Simulation summary

Task: estimate the SevenNet-0 (machine-learned potential) result for AuScSeTe (space group P3m1) (at a pressure of 2 GPa).
Answer: atomic volume 28 A^3/atom

Task: estimate the PET-OMat-S (machine-learned potential) result for SiGe (space group C2/m).
Answer: atomic volume 22 A^3/atom

Q: What does revPBE give for bcc cobalt?
A: The atomic volume is 11 A^3/atom.
In experiments on Co (Fm-3m), the volume is 11.13 Å³/atom (diffraction).

Task: estimate the PET-MAD-S 1.6 (machine-learned potential) result for NaAuSe (space group P4/nmm).
Answer: atomic volume 22 A^3/atom

Q: What does PET-OMat-S (machine-learned potential) give for HfZrMo4N6 (space group R3) (under biaxial strain of +0.8% in the (0001) plane)?
A: The atomic volume is 11 A^3/atom.

Q: What does DFT (LDA) give for bismuth monoiodide (space group P6_3/mmc)?
A: The atomic volume is 45 A^3/atom.
In the lab, BiI (C2/m) shows a volume of 39.31 Å³/atom (diffraction).

Task: estimate the r2SCAN+rVV10 result for Ga2NI (space group P-6m2).
Answer: atomic volume 21 A^3/atom

Q: What does rVV10 give for AlB3N4 (space group R3m) (at a pressure of 0.5 GPa)?
A: The atomic volume is 10 A^3/atom.

Task: estimate the DFT (LDA) result for HfTiTa2Nb2C6 (space group P3m1).
Answer: atomic volume 11 A^3/atom

Task: estimate the PET-OMat-S (machine-learned potential) result for CSi2 (space group C2/m).
Answer: atomic volume 12 A^3/atom

Task: estimate the PET-OMAD-S+D3(BJ) (machine-learned potential) result for Ga2Al2Se3S (space group P3m1) (at a pressure of 6 GPa).
Answer: atomic volume 20 A^3/atom

Task: estimate the rigid-ion Morse (force field) result for SnSiO4 (space group Ima2).
Answer: atomic volume 25 A^3/atom

Task: estimate the DFT (PBEsol) result for Li2NiMn3O8 (space group R3m).
Answer: atomic volume 10 A^3/atom

Q: What does DFT (PBEsol) give for K5AgS3 (space group P-62m) (under biaxial strain of +1.5% in the (0001) plane)?
A: The atomic volume is 33 A^3/atom.

Task: estimate the rigid-ion Morse (force field) result for MgNiFe4O8 (space group R3m) (remark: not the ground state).
Answer: atomic volume 10 A^3/atom

Q: What does PET-OMat-S (machine-learned potential) give for Ti2HfCN2 (space group I4/mmm)?
A: The atomic volume is 11 A^3/atom.

Q: What does PET-OMAD-S+D3(BJ) (machine-learned potential) give for Ge5SiN8 (space group I-4) (under biaxial strain of -1.5% in the (100) plane)?
A: The atomic volume is 11 A^3/atom.

Q: What does PET-MAD-S 1.6 (machine-learned potential) give for Cs2Au2Br5F (space group Fmm2)?
A: The atomic volume is 33 A^3/atom.

Q: What does DFT (PBEsol) give for Cu (space group Fm-3m)?
A: The atomic volume is 11 A^3/atom.
Measurements on it find a volume of 11.81 Å³/atom (diffraction).

Task: estimate the PBE+U result for AgFe2Co3O8 (space group R3m).
Answer: atomic volume 11 A^3/atom

Task: estimate the MACE-MPA-0+D3(BJ) (machine-learned potential) result for monoclinic Li2MnO3 (at a pressure of 12 GPa).
Answer: atomic volume 8 A^3/atom
In experiments on Li2MnO3 (C2/m) at ambient pressure, the volume is 8.24 Å³/atom (diffraction).

Task: estimate the DFT (PBE) result for ZrGa8 (space group I4/mmm).
Answer: atomic volume 18 A^3/atom

Task: estimate the DFT (PBEsol) result for rutile GeO2 (space group P42/mnm) (+2% biaxial strain in the (001) plane).
Answer: atomic volume 10 A^3/atom
Experimentally, unstrained GeO2 (P42/mnm) has a volume of 9.22 Å³/atom (diffraction).

Task: estimate the DFT (PBE) result for LaAgV2O6 (space group P4/mmm) (at a pressure of 2 GPa).
Answer: atomic volume 11 A^3/atom